DFT results

In experiments on PdAs2 (Pa-3), the volume is 17.87 Å³/atom (diffraction). DFT-LDA gives PdAs$_{2}$ in No. 15 a V/N of 19 Å³/atom.